DFT results

crystal; symmetry; system; theory; volume per atom [A^3/atom]; experiment
Si2W; Fddd; -; AM05; 13.3; Si2W (I4/mmm): volume 13.48 Å³/atom (diffraction)
NaSbSe2; R-3m; -1.5% biaxial strain in the (11-20) plane; MS0; 25.2; -